Calculated properties

Bi2Hg3TaF12 [P-1] by r2SCAN+rVV10 -> net spin moment 0.0 Bohr magnetons per atom
monoclinic Ba1 F2 O3 W1 [#4] by HSE06, of the electrons alone, at long wavelengths -> optical birefringence 0.217, RI 1.698
cubic Be1 Se8 V4 [#216] by r2SCAN meta-GGA -> ΔEf -0.9 eV per atom
tetragonal Nb1 O4 Tb1 [#141] by r2SCAN, at 300 K with vibrations -> phonon-corrected volume V at room temperature from the r2SCAN meta-GGA 14.78 Å³/atom [measured: Nb1 O4 Tb1 (C2/c): volume = 12.99 Å³/atom (296 K, diffraction)]
orthorhombic Ba1 Li1 N1 [#29] by r2SCAN+rVV10 -> atomic volume 18 Å³/atom
V2O5 [C2], (001) surface by r2SCAN+rVV10 -> surface energy per unit area 0.5 J/m²
Ti4N5 [I4/m], double counting: following, bands: r2scan, kelvin: 600, wavelength: 5000 by r2SCAN+DMFT at 600 K with no U on the anions -> PM-phase bandgap Eg in the DMFT calculation of optical spectra 0.0 eV, 5000 nm optical reflectivity within DMFT 92 %, optical absorption coefficient α at λ = 5000 nm (DMFT) 31.9 per μm, optical spectral weight ratio SW_DMFT/SW_band (0.5 eV cutoff) 92 %, DMFT solar absorptance of a flat surface 63 %, light transmittance τv (metal film, thickness 10 nm, DMFT) 43 %
tetragonal Cr1 Cu1 Mn1 O4 [#91] by r2SCAN+U -> bulk elastic modulus 179 GPa